formula	symmetry	system	method	mean atomic volume [Å³/atom]	experiment
Heusler Rh2CuSn	-	+2.4% (001) biaxial strain	PBE	15.3	unstrained Rh2CuSn (Fm-3m): volume 14.51 Å³/atom (diffraction)
Sn4As3	R-3m	-	PBE	26.6	volume 24.76 Å³/atom (diffraction)